Calculated properties

Task: estimate the r²SCAN result for cotunnite F2Sr.
Answer: volume 15 Å³/atom
Experiment gives F2Sr (Fm-3m) a volume of 16.26 Å³/atom (diffraction).